1. Hf1 O3 Zn1 [R3c, #161]: PBEsol volume 11.5 Å³/atom
2. Ge1 Mg1 O2 [Pmn2₁, #31]: PBEsol volume 15.6 Å³/atom
3. Ge1 O8 Si2 Sn1 [Cmm2, #35], +0.8% isotropic strain within the (100) plane: rigid-ion Morse (force field) volume 9.6 Å³/atom
4. Nb1 Y1 [Cm, #8]: LAK volume 26.2 Å³/atom
5. Co1 Ge4 Ni1 Pd2 [Pm, #6], uniaxial strain ε = -1.5% along [001]: SevenNet-0 (machine-learned potential) (remark: doubtful: it relaxed to a cell whose proportions differ from the given one's by over 8%) volume 14.9 Å³/atom
6. In1 K2 Tl1 [F-43m, #216], uniaxial strain ε = -0.8% along [110]: PBE volume 34.4 Å³/atom
7. Al1 Na1 Si1 [P4/nmm, #129]: SevenNet-l3i5 (machine-learned potential) volume 20.8 Å³/atom; vs measured: volume 21.03 Å³/atom (diffraction)
8. Ca1 Cd1 Zn10 [P6/mmm, #191], uniaxial strain ε = +2.4% along [11-20]: r2SCAN volume 16.8 Å³/atom
9. Al1 C2 Cu1 O6 [R-3, #148], +0.75% isotropic strain within the (0001) plane: r2SCAN volume 9.2 Å³/atom
10. tetragonal strontium carbide [I4/mmm, #139]: PBEsol volume 18.4 Å³/atom; vs measured: volume 19.09 Å³/atom (diffraction)
11. Hf1 O4 V1 [R-3m, #166]: r2SCAN volume 9.7 Å³/atom
12. AgO [P42/mmc], -1.6% biaxial strain in the (001) plane: PBEsol volume 14.0 Å³/atom; vs measured: unstrained AgO (C2/c): volume 13.33 Å³/atom (diffraction)
13. Co1 Nd2 O4 [I4/mmm, #139]: rigid-ion Morse (force field) volume 13.6 Å³/atom
14. MoC [P63/mmc]: PBEsol volume 11.8 Å³/atom
15. As4 C1 Zr4 [I4/mmm, #139], under 2 GPa: PBEsol volume 25.2 Å³/atom
16. O6 Si2 Zr1 [C222, #21]: PBEsol volume 17.2 Å³/atom
17. β-chromium arsenate: PBE+U volume 11.9 Å³/atom
18. beta-lithium nitride [P6₃/mmc, #194]: MACE-MPA-0 (machine-learned potential) volume 8.6 Å³/atom; vs measured: Li3N (P6/mmm): volume 11.36 Å³/atom (diffraction)
19. AgCuZrS3 [Cmcm]: PBE volume 18.8 Å³/atom
20. Hf3 Nb1 O8 [I-42m, #121]: MACE-MPA-0 (machine-learned potential) volume 11.2 Å³/atom
21. K1 Li1 Nb2 O6 [R3, #146], -1% isotropic strain within the (0001) plane: MACE-MPA-0 (machine-learned potential) volume 14.9 Å³/atom
22. SnSi5 [P3m1]: GFN1-xTB (tight binding) volume 23.4 Å³/atom
23. melilite-type Eu₂MnSi₂O₇: PBE+U volume 14.8 Å³/atom; vs measured: volume 14.25 Å³/atom (293 K, diffraction)
24. pyrite-type CdSe₂ [Pa-3, #205]: PET-OMat-S (machine-learned potential) volume 25.8 Å³/atom
25. hcp Ag [P63/mmc]: EAM (force field) volume 17.1 Å³/atom; vs measured: volume 17.81 Å³/atom (diffraction)
26. Ba3 Sn2 [P4₃2₁2, #96]: LDA volume 36.8 Å³/atom
27. In2 N5 Sc3 [R-3m, #166]: MACE-MPA-0 (machine-learned potential) volume 12.0 Å³/atom
28. tin antimonide [P4/mmm, #123]: PBE+D3(BJ) volume 28.2 Å³/atom; vs measured: SnSb (Fm-3m): volume 28.79 Å³/atom (diffraction)
29. S1 Se2 Te1 Zn4 [P3m1, #156]: PBE volume 24.1 Å³/atom
30. Na2La2Ti3O10 [I4/mmm], +3% biaxial strain in the (001) plane: PBEsol volume 12.7 Å³/atom; vs measured: unstrained Na2La2Ti3O10 (I4/mmm): volume 12.36 Å³/atom (diffraction)
31. wolframite-type ScNbO4 [P2/c], +1% biaxial strain in the (001) plane: r2SCAN volume 11.8 Å³/atom
32. Hf1 S6 Ti1 Zr1 [P3m1, #156]: PBEsol volume 17.5 Å³/atom